Simulation summary

manganese vanadium oxide (Mn$_{2}$V$_{3}$O$_{8}$) (Cm, No. 8) / r²SCAN+U / largest atom-resolved magnetic moment 3.94 μB / spontaneous magnetization 0.00 T / magnetic energy difference ΔE = E$_{other}$ − E$_{FM}$ (lowest-energy other order) -6.4 meV per magnetic atom
GdNbN$_{2}$S (P3m1, No. 156) / DFT (PBE) / shear modulus 60 GPa / Young's modulus E 157 GPa
VOBr$_{2}$ (Imm2, No. 44), double counting: following, kelvin: 600 / PBEsol+DMFT at 600 K with no U on the anions / magnetic-ion share of the DMFT DOS at the gap edge where that share is smaller (0 if gapless or if a wide band sets the gap) 73 %
sodium iron oxide (Na$_{2}$Fe$_{3}$O$_{6}$) (C2/m, No. 12) / DFT (r2SCAN) / cell volume per atom 11 Å^3/atom
magnesium aluminum hydride (MgAl$_{2}$H$_{8}$) (P2, No. 3) / r²SCAN+rVV10 / formation energy per atom -0.1 eV per atom; vs expt.: MgAl2H8 (P-3m1): formation enthalpy -70.6 kJ/mol (powder, 298.15 K, calorimetry)
ZnNiGa2S4 (I-4) / hybrid DFT (HSE06) / calculated E$_{g}$ (direct) 0.86 eV
bismuth tantalum oxide (BiTa$_{7}$O$_{19}$) (P-6c2, No. 188) / r²SCAN+rVV10 / net magnetization 0.0 μB/atom
LaAg4F12 (Im-3) / DFT (r2SCAN) / cell volume per atom 17 Å^3/atom